Simulation summary

formula; space group; case; theory; cell volume per atom [Å^3/atom]; measured
orthorhombic Sc₂NbSbO₈; Cmmm; -; GGA-PBEsol; 12; -
orthorhombic PdNi₃B₂; Fmm2; -; r²SCAN; 9; -
Co; Fm-3m; -2% uniaxial strain along [001]; PET-OMat-S (machine-learned potential); 11; unstrained Co (Fm-3m): volume = 11.17 Å³/atom (diffraction)
Fr2AsOF5; I4mm; -0.8% uniaxial strain along [110]; PET-MAD-S 1.6 (machine-learned potential); 21; -
rhombohedral LiBrF₆; R3̄m; -; optB88-vdW; 15; -
hexagonal PtTi₂Se₂Te₄; P6̄m2; -; rev-vdW-DF2; 26; -
SrCa3Ir2Ag2N2; Pmma; -; r²SCAN; 20; -
tetragonal Ge₂Si; I4/mmm; started as I4/mmm; r²SCAN; 19; -